First-principles data

| Crystal | Symmetry | Theory | Volume [A^3/atom] | experimental value |
|---|---|---|---|---|
| Hg2Cd3Se5 | R-3m | r2SCAN+rVV10 | 25.0 | - |
| MgRu2O6 | P42/mnm | HSE06 hybrid DFT | 10.5 | - |
| ReFeNi2 | P-1 | r2SCAN meta-GGA | 11.9 | - |
| TlSe-type thallium indium disulfide | - | r2SCAN meta-GGA | 26.1 | TlInS2 (P63/mmc): volume = 23.63 Å³/atom (diffraction) |